Computed values

crystal, symmetry, method, average volume per atom [Å³ per atom], expt.
Ba4Ta2O9, P63/m, DFT (r2SCAN), 17.7, volume 17.83 Å³/atom (diffraction)
rhombohedral Ga₂Zr₅N₃, No. 166, DFT (r2SCAN), 15.3, -